When defect chalcopyrite zinc thiogallate (using the r²SCAN-relaxed structure) is calculated with HSE06, the calculated band gap is 3.5 eV.
As measured, BiSbTeSe2 (phase not stated) has a band gap of 0.3 eV (single crystal, approximate, bulk gap of topological insulator). We ran LDA on BiSbTeSe2 (R3m) and found that its calculated band gap is 0.3 eV.
In the lab, Fe2GeO4 (Fd-3m) shows an optical gap of 2.3 eV (spinel, single crystal, approximate, optical absorption edge). We ran HSE06+D3 on spinel iron orthogermanate (remark: D3 may have made this false) and found that its calculated band gap is 2.2 eV.
Experimentally, TbScO3 (Pnma) has a band gap of 5.61 eV (film, ellipsometry). When perovskite terbium scandate is calculated with rVV10 (remark: 4f levels left out), the calculated band gap is 4.4 eV.
In the lab, Sr2Si5N8 (Pmn21) shows an optical gap of 4.4 eV (approximate, reflection spectrum). When Sr2Si5N8 (Pmn21) (on the r2SCAN structure) is calculated with an optimally tuned hybrid with spin-orbit coupling, the calculated band gap is 5.1 eV.
As measured, Cs2NaBiCl6 (Fm-3m) has an optical gap of 3.42 eV (UV-vis absorption). We ran HSE06, corrected for spin-orbit coupling on Cs2NaBiCl6 (Fm-3m) and found that its calculated band gap is 3.7 eV.
As measured, MnS2 (Pa-3) has a band gap of 2.0 eV (approximate value quoted from Zhou et al.). When pyrite-type manganese disulfide is calculated with r²SCANh, the calculated band gap is 2.1 eV.
We ran r²SCAN0 on hexagonal Cs2 O12 Te1 W3 (P6_3, no. 173) and found that its calculated band gap is 5.1 eV.
We ran r2SCAN on orthorhombic Ba1 Ho2 O5 Zn1 (Pnma, no. 62) (remark: 4f levels left out) and found that its calculated band gap is 3.6 eV.
Experimentally, FeTe2 (Pnnm) has a band gap of 0.92 eV (thermal gap). We ran HSEsol on frohbergite (iron ditelluride) and found that its calculated band gap is 1.2 eV.
In the lab, ZrO2 (P42/nmc) shows a band gap of 5.8 eV (tetragonal). When tetragonal zirconium dioxide (P4_2/nmc, no. 137) is calculated with HSE06, the calculated band gap is 5.7 eV.
When cubic Ni1 Sb1 Y1 (F-43m, no. 216) is calculated with vdW-DF-cx, the calculated band gap is 0.3 eV.
Measurements on Ag2 Ge1 S3 (Cmc21) find a band gap of 2.04 eV (powder, UV-vis diffuse reflectance). When orthorhombic Ag2 Ge1 S3 (Cmc2_1, no. 36) is calculated with PBE0, the calculated band gap is 2.4 eV.
Experimentally, I4 S1 Tl6 (P4/mnc) has a band gap of 2.04 eV (direct). When tetragonal I4 S1 Tl6 (P4/mnc, no. 128) is calculated with B3LYP (remark: it relaxed far from the starting structure), the calculated band gap is 3.1 eV.
Measurements on Ti3O5(OH)2 (layered trititanate, C2/m) find a band gap of 3.65 eV (nanostructure, UV-vis diffuse reflectance). We ran r²SCAN with spin-orbit coupling on Ti3O5(OH)2 (C2/m) (on the r2SCAN+rVV10 structure) and found that its calculated band gap is 3.5 eV.
As measured, Sn2P2Se6 (P21/c) has a band gap of 1.73 eV (single crystal). We ran DD-r²SCANH with spin-orbit coupling on Sn2P2Se6 (P21/c) (on the r2SCAN+rVV10 structure) and found that its calculated band gap is 1.8 eV.